1. KTlRhMo2O3(PO4)3 (P21/m): r2SCAN+U largest atomic moment 0.44 μB, magnetisation 0.00 T, lead of parallel spins over the best other order -76.2 meV per magnetic atom
2. SiTeSe (R-3m): r2SCAN+rVV10 density 5.27 g/cm³, energy above competing phases 175 meV/atom, cohesive energy 3.46 eV/atom, states at Fermi level 0.38 per eV per atom
3. ScIrSbTe5 (C2/m): r2SCAN+rVV10 formation energy -0.58 eV per atom
4. Al2O(P2O7) (C2/c): r2SCAN net magnetic moment 0.00 μB per atom
5. La2MnIrN4 (I41/acd): r2SCAN net magnetic moment 0.00 μB per atom
6. CeMnFeB6 (C2/m), (11-1) surface plane: r2SCAN surface energy 2.08 J/m²
7. Co2Sn2Ge (P-6m2): r2SCAN volume 17.8 Å³ per atom
8. NiRhSe4 (P21/c), j: 0.2, double counting: fixed, bands: r2scan, kelvin: 600: r2SCAN+DMFT at 600 K with J = 0.2 eV and a fixed double counting, paramagnetic paramagnet's gap by DMFT 0.0 eV, paramagnet's largest lasting local moment along one axis by DMFT 0.55 μB, largest instantaneous local moment along one axis by DMFT 1.16 μB
9. YMg3N3 (Pnma): r2SCAN net magnetic moment 0.00 μB per atom
10. cesium selenide (Pnma): r2SCAN bulk modulus 13 GPa
11. Sr4Be3Si20 (Pm-3n), (211) surface plane: r2SCAN surface energy 0.97 J/m²
12. GaMoSbSe5 (P1): r2SCAN+rVV10 net magnetic moment 0.00 μB per atom
13. MgPt3Al5 (Imm2): r2SCAN density 7.84 g/cm³, energy above competing phases 48 meV/atom, cohesive energy 4.99 eV/atom, states at Fermi level 0.38 per eV per atom
14. alpha-tin monoselenide, spin-restricted: r2SCAN+rVV10 volume 27.2 Å³ per atom [observed: SnSe (Fm-3m): volume = 27.27 Å³/atom (diffraction)]
15. LaSc2Ge3 (Cmcm): r2SCAN (remark: the magnetic order is undecided) net magnetic moment 0.08 μB per atom
16. SmAu4Al6 (I4/mmm): r2SCAN (remark: 4f moments left out) net magnetic moment 0.00 μB per atom
17. MnFe3In3RhO12 (P63/mmc): r2SCAN+U density 6.21 g/cm³, energy above competing phases 17 meV/atom
18. LiCaCu3Ru3O12 (R-3): r2SCAN+U, by a search for non-collinear orders net moment with spins free to turn 5.97 μB per formula unit
19. copper antimony diselenide (Cmc21), (110) surface plane: r2SCAN surface energy 0.24 J/m²
20. Sc6MnNi (Fm-3m): r2SCAN volume 21.0 Å³ per atom
21. TaNb3Mn8Sn4 (Pm-3m), double counting: fixed, bands: r2scan, kelvin: 600: r2SCAN+DMFT at 600 K with a fixed double counting magnetic ions' share of the states at the poorer edge of the gap by DMFT, taken as 0 if there is no gap or a wide band sets it 0.00 %
22. InTiIrO5 (Cc): r2SCAN+U formation energy -2.01 eV per atom
23. BaSrLaSc2AlO8 (Pc): HSE06 calculated least direct gap 5.15 eV
24. BiRuTcO6 (R3): r2SCAN largest atomic moment 1.29 μB, magnetisation 0.00 T